DFT results

Task: estimate the r2SCAN meta-GGA result for the (11-20) surface of GaAlP2 (space group P3m1) (9.6 Å film).
Answer: ionization energy 5.86 eV

Task: estimate the r2SCAN meta-GGA result for N substituting for O (site 5 of 6) in SnSiO4 (space group P2) (8.33% N).
Answer: total spin magnetic moment of the cell 1 Bohr magnetons and maximum site-projected spin moment 0.578 Bohr magnetons

Task: estimate the DFT (PBE) result for a (11-20) slab of EuAl2Si2 (space group P-3m1) (4.2-Å-thick slab).
Answer: work function φ 3.78 eV

Q: What does DFT (PBEsol) give for a neutral Ti vacancy in HfTiO4 (space group P21) (24-atom cell) (remark: doubtful)?
A: The total spin magnetic moment of the cell is 4 Bohr magnetons.

Q: What does AM05 give for a neutral Se vacancy (site 3 of 3) in a sheet of Ga6TeSe5 (36-atom cell) (remark: doubtful)?
A: The electron affinity is 4.25 eV.

Q: What does BLYP give for a (11-20) slab of Y2Ni2BiSb (space group R3m) (9.1-Å-thick slab)?
A: The electron affinity is 2.80 eV.

Q: What does MACE-MPA-0 (machine-learned potential) give for MgZnCdHgSe4 (space group Pm)?
A: The transverse wave speed cT in a polycrystalline solid is 1.733 km/s and the Debye temperature derived from elastic moduli is 191.0 K.

Q: What does DFT-LDA give for a sheet of NiIBr (space group R3m) (2 layers thick)?
A: The maximum site-projected spin moment is 0.000 Bohr magnetons.

Q: What does DFT (PBEsol) give for a neutral Zr vacancy (site 1 of 2) in HfZr3O8 (space group I-42m) (24-atom cell)?
A: The calculated widest gap in the density of states around EF is 3.810 eV and the calculated energy of the lowest unoccupied state relative to the highest occupied state is 0.000 eV.

Task: estimate the SevenNet-l3i5 (machine-learned potential) result for a (11-20) slab of MnCo (space group P-6m2) (8.5-Å-thick slab).
Answer: surface energy γ 3.00 J/m^2

Task: estimate the DFT-LDA result for MoSSe (space group P6_3mc).
Answer: calculated Eg^dir 1.660 eV

Task: estimate the HSE06 hybrid DFT result for a neutral V_Se center in a sheet of BiSbSeTe2 (periodic cell with 35 atoms) (remark: doubtful).
Answer: electron affinity 4.10 eV

Q: What does HSE06@PBE give for a neutral Hf-on-Si antisite (site 2 of 2) in HfZrSi2O8 (space group I-4m2) (36-atom cell)?
A: The calculated widest gap in the density of states around EF is 6.828 eV and the calculated energy of the lowest unoccupied state relative to the highest occupied state is 6.828 eV.

Task: estimate the DFT (PBE) result for a (11-20) slab of CdZnSSe (space group P3m1) (4.0-Å-thick slab).
Answer: calculated bandgap energy 2.58 eV
Experiment gives Cd0.5Zn0.5S0.5Se0.5 (wurtzite, P63mc) a band gap of 2.45 eV (film, 300 K, optical transmission).

Q: What does TPSS give for a S_N center (site 2 of 3) in Zr4TiN5 (space group R-3m) (6.67% S doping)?
A: The N(E) within ~0.4 eV of EF is 0.370 states/eV per atom.

Q: What does DFT-LDA give for C substituting for N (next to 3 In and 3 Sc) in Sc3InN4 (space group R-3m) (25% C)?
A: The calculated energy of the lowest unoccupied state relative to the highest occupied state is 0.000 eV.

Q: What does MS2 give for a (010) slab of TaNbSb2 (space group Imm2) (9.3-Å-thick slab)?
A: The work function φ is 4.65 eV.

Q: What does r2SCAN meta-GGA give for the (11-20) surface of YScAlN3 (space group P3m1) (4.8 Å film)?
A: The calculated Eg^dir is 0.922 eV.

Task: estimate the DFT (PBEsol) result for a Cu_Zn center in SrZn2P2 (space group P-3m1) (on 1 of 12 sublattice sites).
Answer: energy of substitution 0.66 eV

Q: What does PBE+D3(BJ) give for a Bi_S center (next to 3 Mo) in NbMoS4 (space group P-6m2) (25% Bi doping)?
A: The lattice constant a is 3.263 Å, the lattice parameter c is 12.58 Å, the average bond length at the dopant site (3 nearest neighbors) is 2.996 Å and the ΔV/V (per-atom volumes) is 7.946 %.

Q: What does rev-vdW-DF2 give for a sheet of Pb2TeSe (remark: doubtful: the cell and its end members may not have kept one structure)?
A: The mixing energy relative to isostructural PbSe and PbTe sheets is 20.85 meV per atom.

Task: estimate the GFN1-xTB (tight binding) result for GaAl2AsP2 (space group Imm2).
Answer: mean atomic volume 21.8 A^3/atom

Task: estimate the DFT (PBE) result for a (11-20) slab of CdZnSe2 (space group P3m1) (8.4-Å-thick slab).
Answer: surface energy γ 0.20 J/m^2

Task: estimate the PBE0@PBE result for the (001) surface of YNbO4 (space group P2/c) (5.3 Å film).
Answer: calculated bandgap energy 6.82 eV
As measured, bulk YNbO4 (C2/c) has a band gap of 4.1 eV.